Q: What does DFT-HSE06 give for the (100) surface of CrB-type ScSi (Cmcm) (5.9 Å film)?
A: The theoretical energy band gap is 0.00 eV.
In the lab, bulk ScSi (Cmcm) shows a band gap of 0 eV (metallic, no gap).

Q: What does HISS give for the (10-10) face of Sc4IrCu2Al (R-3m) (6.6 Å thin film)?
A: The theoretical energy band gap is 0.00 eV.

Q: What does sX-LDA give for SrMgZnSb2O8 (P3)?
A: The theoretical energy band gap is 3.63 eV.

Task: estimate the DFT-HSE06 result for CdZnSSe (Pmn2_1).
Answer: theoretical energy band gap 2.21 eV
Experiment gives Cd0.5Zn0.5S0.5Se0.5 (wurtzite, P63mc) a band gap of 2.45 eV (film, 300 K, optical transmission).

Task: estimate the DFT-HSE06 result for the (10-10) surface of Ti3In3Al2 (P-62m) (19.2 Å film).
Answer: theoretical energy band gap 0.00 eV

Q: What does DFT-r2SCAN give for the (110) face of Bi3Te2Se2 (C2/m) (4.2 Å thin film)?
A: The theoretical energy band gap is 0.00 eV.

Q: What does DFT-HSE06 give for the (010) face of NiAgSe3 (C2/m) (5.8 Å thin film) (remark: doubtful)?
A: The theoretical energy band gap is 0.41 eV.

Task: estimate the DFT-HSE06 result for the (100) face of CoPt (P4/nmm) (10.7 Å thin film).
Answer: theoretical energy band gap 0.00 eV
In the lab, bulk CoPt (phase not stated) shows a band gap of 0 eV (metallic, no gap).

Task: estimate the HSEsol result for the (11-20) face of KPrTe2 (R-3m) (4.6 Å thin film).
Answer: theoretical energy band gap 2.77 eV

Task: estimate the HISS result for the (11-20) face of In4NP3 (P3m1) (4.0 Å thin film).
Answer: theoretical energy band gap 3.01 eV

Q: What does DFT-HSE06 give for the (0001) face of Pd2TeSe6 (P-31m) (4.8 Å thin film)?
A: The theoretical energy band gap is 0.83 eV.

Task: estimate the r2SCAN+D3(BJ) result for a sheet of Nb3S4 (P-3m1) (1 layer).
Answer: theoretical energy band gap 0.00 eV
Measurements on bulk Nb3S4 (P63/m) find a band gap of 0 eV (a metal, no gap).

Q: What does DFT-HSE06 give for the (100) face of Ni7Al (I4/mmm) (7.0 Å thin film)?
A: The theoretical energy band gap is 0.00 eV.

Q: What does DFT-HSE06 give for a two-dimensional (2D) nanosheet of Pb2SBr2 (Cmcm) (N = 2 layers)?
A: The theoretical energy band gap is 2.70 eV.

Q: What does HSE03+SOC give for the (110) surface of WMoAl2 (P4mm) (4.6 Å film)?
A: The theoretical energy band gap is 0.00 eV.

Task: estimate the DFT (LDA) result for Mg2GeO4 (Pbam).
Answer: theoretical energy band gap 3.53 eV
In experiments on Mg2GeO4 (spinel, Fd-3m), the optical gap is 5.1 eV (film, spectroscopic ellipsometry).

Q: What does HISS give for a (110) film of PdNi4 (about 9 Å thick ({100} on the underlying cubic axes))?
A: The theoretical energy band gap is 0.00 eV.

Task: estimate the DFT (LDA) result for AgNCO (P21/m).
Answer: theoretical energy band gap 3.03 eV

Task: estimate the SG4 result for the (11-20) surface of AgNiS2 (P63/mmc) (6.6 Å film).
Answer: theoretical energy band gap 0.00 eV

Q: What does HISS give for Fe5PtPd4 (P4/mmm)?
A: The theoretical energy band gap is 0.00 eV.

Q: What does DFT-r2SCAN give for the (11-20) face of TiCoSi4 (R-3m) (5.4 Å thin film)?
A: The theoretical energy band gap is 0.00 eV.

Q: What does DFT-HSE06 give for Sr2CaO3 (P-3m1)?
A: The theoretical energy band gap is 4.87 eV.

Task: estimate the DFT-r2SCAN result for AlGa4N3As2 (P1).
Answer: theoretical energy band gap 1.24 eV

Q: What does HISS give for the (001) face of SrNiAl2 (Cmcm) (10.7 Å thin film)?
A: The theoretical energy band gap is 0.00 eV.

Q: What does DFT-HSE06 give for MgLaRu (P-62m)?
A: The theoretical energy band gap is 0.00 eV.

Task: estimate the DFT (LDA) result for KAuCl2 (C2/m).
Answer: theoretical energy band gap 3.41 eV

Task: estimate the DFT-HSE06 result for the (100) surface of Mg2HgZnSe4 (I-42m) (11.9 Å film).
Answer: theoretical energy band gap 2.21 eV

Q: What does DFT-HSE06 give for the (0001) face of Ta4Nb3 (R-3m) (6.6 Å thin film)?
A: The theoretical energy band gap is 0.00 eV.

Task: estimate the DFT-HSE06 result for the (11-20) surface of HfTiInN (P-3m1) (7.9 Å film).
Answer: theoretical energy band gap 0.00 eV

Task: estimate the BLYP result for the (010) face of Sc2MnFeCGe2 (Cm) (3.7 Å thin film).
Answer: theoretical energy band gap 0.00 eV

Q: What does HSE12s give for the (010) face of double perovskite La2ZnTiO6 (5.6 Å thin film)?
A: The theoretical energy band gap is 4.65 eV.
In the lab, bulk La2ZnTiO6 (P21/c) shows a band gap of 3.9 eV (powder, diffuse reflectance).

Q: What does DFT-HSE06 give for the (010) face of TiNiSi-type TiPtGe (7.7 Å thin film)?
A: The theoretical energy band gap is 0.00 eV.